Computed values

compound; space group; system; functional; remark; V/N [Å3/atom]; lab value
ordered ZrS1.25Te0.75; No. 6; -; rev-vdW-DF2; -; 25.7; -
Fe3Se4; No. 12; -; PET-OMat-S (machine-learned potential); -; 16.5; volume = 17.70 Å³/atom (diffraction)
Ti3VAl2N2; No. 187; -; r²SCAN; -; 12.7; -
Ta4V5; P-3m1; -; HSE; doubtful: it relaxed to a cell whose proportions differ from the given one's by over 8%; 15.4; -
antiperovskite Lu3AlC; No. 221; -; r²SCAN; -; 21.1; -
ordered HgS0.5Te0.5; No. 122; -; PET-MAD-S 1.6+D3(BJ) (machine-learned potential); -; 29.9; -
ordered In0.5Ga0.5N; No. 26; -; GGA-PBEsol; -; 13.3; -
Zn3SeTe2; No. 21; (001) biaxial strain, ε = -0.75%; HSE; -; 24.1; -
PdNi7Ge4; No. 164; -; SevenNet-0 (machine-learned potential); -; 12.4; -
Ti2MnPt2CuMg2; No. 115; -; MACE-MPA-0 (machine-learned potential); -; 15.3; -
Mo2Re2SSe7; No. 8; +0.8% uniaxial deformation along [001]; rev-vdW-DF2; -; 20.2; -
V2CrMo3Mn6; No. 107; 4.5 GPa; GGA-PBEsol; -; 11.9; -
C14H12N2O4; P-1; -; rVV10; -; 9.2; volume = 9.71 Å³/atom (173 K, diffraction)
SrAuGa6; No. 123; -; LDA; -; 19.4; -
PtCo2Ge2; No. 127; -; r²SCAN; -; 12.8; -
Pd2Al; No. 12; -; r2SCAN+SOC; -; 14.4; -
YPt4Ag; No. 216; -; r²SCAN; -; 17.8; -
SrGeCl6; No. 166; -; PET-MAD-S 1.6 (machine-learned potential); -; 29.5; -
ScGaB2O6; R-3; -; PET-OMat-S (machine-learned potential); -; 9.6; -
Zr6CrSb2; No. 189; -1% uniaxial deformation along [1-100]; PET-OMat-S (machine-learned potential); -; 21.6; -
BaCuAs; No. 109; -; GGA-PBEsol; -; 23.9; -
Al2CS; No. 122; -; GGA-PBEsol; -; 15.2; -
AgSbTe2; No. 65; -; PET-MAD-S 1.6 (machine-learned potential); -; 28.0; AgSbTe2 (P4/mmm): volume = 27.91 Å³/atom (293 K, diffraction)
NbMoSn2S8; C2/m; -; GGA-PBEsol; -; 22.0; -
PtBiSe; Pmn21; -; r²SCAN; -; 23.9; -
PbZn5Se2Te4; No. 156; -; PET-OMat-S (machine-learned potential); -; 29.9; -
C46H26Br6N8O12; P-1; at 3 GPa; rVV10; -; 9.9; -
CdAuF5; P-1; -; SevenNet-0 (machine-learned potential); -; 17.6; -
Al4PAsBiSb; Pm; -; r²SCAN; -; 25.9; -
ThSi2-type YSi2; No. 141; -; GGA-PBEsol; -; 18.7; YSi2 (P6/mmm): volume = 17.53 Å³/atom (diffraction)
Mn2PdAl3; No. 123; ferromagnetic (110) planes stacked antiferromagnetically; GGA-PBEsol; -; 13.2; -
CH3N3O2Se; P-1; -; rVV10; -; 11.8; -